Simulation summary

Formula & Space group & measured & Functional & Result \\
\hline
double perovskite cesium sodium scandium chloride & - & - & r²SCAN+rVV10 & volume 28.2 Å³/atom \\
tetragonal potassium azide & I4/mcm & volume 16.62 Å³/atom (diffraction) & r²SCAN+rVV10 & volume 15.8 Å³/atom \\
NdTlSb2 & Pmmn & - & the learned potential PET-OMat, at its own relaxed structure and not DFT's & volume in a learned potential, at its own relaxed structure 32.24 Å³ per atom; formation energy in a learned potential, at its own relaxed structures -0.548 eV per atom; energy above rivals in a learned potential, at its own relaxed structures 61 meV per atom \\
PbCdTeO6 & P42nm & - & r²SCAN+rVV10 & formation energy -1.17 eV/atom \\
Co3BeP2 & P212121 & - & r²SCAN & formation energy -0.34 eV/atom \\
LaEu2Be2Si4 & Amm2 & - & r²SCAN & largest atomic moment 6.80 μB; magnetisation 0.96 T; size of the spin polarisation at Fermi level 68 %; lead of parallel spins over the best other order 6 meV per magnetic atom \\
Al17Mo4S32 & P-42m & - & r²SCAN & formation energy -1.14 eV/atom \\
RuO(SO4) & C2/c & - & r²SCAN & magnetic moment 0.00 μB/atom \\